First-principles data

compound; space group; system; theory; remark; result; expt.
SnSi7C8; R3m; -; DFT-PBE; -; E_form -0.06 eV/atom; -
NiCoGeSi; P2_1; +3% [010] uniaxial strain, lateral dimensions fixed; DFT-PBEsol; -; "density of electronic states g(E) within roughly 0.2 eV on either side of the Fermi level 0.479 states/eV per atom; strain energy E_s 8.709 meV atom⁻¹; uniaxial stress (+ tensile, − compressive) 7.499 GPa"; -
MoNbSe3S; P3m1; -; GFN1-xTB (tight binding); -; N(E_F) 0.930 states/eV per atom; -
AlLa3B; Pm-3m; -; PW91; -; computed E_g 0.00 eV; -
mercury(II) telluride; P3_221; -; GW (G₀W₀@PBE); -; computed minimum direct energy gap 1.204 eV; HgTe (F-43m): band gap 0.0 eV (300 K)
SbBN2; P-62m; -; DFT (LDA); doubtful: it includes the strain energy of another functional's geometry; E_form 0.20 eV/atom; -
SiGe; Pmm2; in the unit cell of SiSn; DFT-PBE; -; computed E_g 0.00 eV; Si0.5Ge0.5 (alloy, amorphous): optical gap 1.43 eV (film, hydrogenated a-Si,Ge:H, about 50 at.% Ge, magnetron sputtered, Tauc plot)
Al2InPAs2; I-4m2; P = 0.5 GPa; GW (G₀W₀@PBEsol); -; computed minimum direct energy gap 1.926 eV; -
α-gallium sesquioxide; -; P = 1.5 GPa; DFT-PBE; -; computed E_g 2.88 eV; Ga2O3 (α, corundum, R-3c) at ambient pressure: band gap 5.1 eV
cubic gallium mononitride; -; +2.4% (110) biaxial strain, out-of-plane dimension fixed; Tersoff (force field); without LO-TO splitting; maximum zone-center phonon frequency (no LO-TO splitting) 739 cm⁻¹; unstrained GaN (F-43m): highest zone-centre phonon 552 cm⁻¹
ZnCdO2; P-4m2; -; DFT-PBEsol; -; volume 13.8 A^3/atom; -
NaBH4; P42/nmc; started as P-421c; DFT (LDA); -; ΔE (vs. P42/nmc phase) -0.010 meV atom⁻¹; -
Lu2C3; I-43d; on the lattice of La2C3; DFT-PBE; -; computed E_g 0.00 eV; unstrained Lu2C3 (Pu2C3 type, I-43d): band gap 0 eV (a metal, no gap)
InGaP2; P3m1; -; PBE0@PBE; -; computed minimum direct energy gap 2.172 eV; Ga0.5In0.5P (alloy, F-43m): band gap 1.92 eV (298 K, totally disordered alloy, near 1:1 Ga:In)
AgTl4; Im-3m; at 2 GPa; MACE-MPA-0 (machine-learned potential); -; "aggregate compressional wave velocity V_P 2.051 km s⁻¹; transverse elastic wave velocity in the polycrystal 0.818 km s⁻¹; elastic Debye temperature θ_D 88.17 K"; -
Ta2ZrC3; P2_1/m; -; DFT (LDA); -; density of electronic states g(E) within roughly 0.4 eV on either side of the Fermi level 0.292 states/eV per atom; -